Ba2ScTaO6 in Pmm2, ε_biax = -2% in the (010) plane
functional: LAK
calculated bandgap: 1.67 eV
experiment: unstrained Ba2ScTaO6 (Fm-3m): band gap 4.66 eV (powder, diffuse reflectance)